DFT results

Q: What does DFT (PBEsol) give for GaAlO3 (No. 8) (biaxially strained by +1.5% in the (100) plane)?
A: The V/N is 10 Å³ per atom.

Q: What does PBE+D3(BJ) give for Bi2OTe2 (P4/nmm)?
A: The V/N is 28 Å³ per atom.

Task: estimate the DFT (PBE) result for Sc5AlN6 (No. 12) (biaxially strained by -2% in the (001) plane).
Answer: V/N 11 Å³ per atom

Task: estimate the PBE+D3(BJ) result for In4P2AsSb (No. 115) (biaxially strained by -1.5% in the (001) plane).
Answer: V/N 28 Å³ per atom

Q: What does DFT-LDA give for InBN2 (P-6m2)?
A: The V/N is 11 Å³ per atom.

Q: What does DFT (PBEsol) give for BaPbHfZrO6 (No. 82)?
A: The V/N is 14 Å³ per atom.

Task: estimate the DFT-LDA result for GeSiC2 (No. 156) (biaxially strained by +1% in the (0001) plane).
Answer: V/N 11 Å³ per atom

Q: What does MACE-MPA-0 (machine-learned potential) give for WIrO4 (No. 47) (under uniaxial strain of -1% in the [100] direction) (remark: doubtful: it relaxed to a cell whose proportions differ from the given one's by over 8%)?
A: The V/N is 12 Å³ per atom.

Task: estimate the GFN1-xTB (tight binding) result for Ge7Si9 (P3m1).
Answer: V/N 23 Å³ per atom

Q: What does DFT (PBE) give for TbFe6Sn4Ge2 (No. 191)?
A: The V/N is 16 Å³ per atom.

Q: What does DFT (PBEsol) give for Ba2SmCu3O7 (Pmmm) (-3% biaxial strain in the (001) plane)?
A: The V/N is 13 Å³ per atom.
Experiment gives unstrained Ba2SmCu3O7 (Pmmm) a volume of 13.57 Å³/atom (diffraction).

Task: estimate the DFT (PBEsol) result for NiWO4 (P2/c) (+2% uniaxial strain along [100]) (remark: not the ground state).
Answer: V/N 10 Å³ per atom
In experiments on unstrained NiWO4 (P2/c), the volume is 10.65 Å³/atom (diffraction).

Task: estimate the PBE+U result for Na4CuFeF8 (No. 140).
Answer: V/N 14 Å³ per atom

Task: estimate the DFT-LDA result for Hf4W (No. 164) (at 0.5 gigapascals).
Answer: V/N 20 Å³ per atom

Task: estimate the r2SCAN meta-GGA result for TiVSi2 (R-3m).
Answer: V/N 15 Å³ per atom

Q: What does SevenNet-0 (machine-learned potential) give for NaBiF6 (sodium hexafluorobismuthate) (No. 148)?
A: The V/N is 18 Å³ per atom.
In the lab, it shows a volume of 16.36 Å³/atom (diffraction).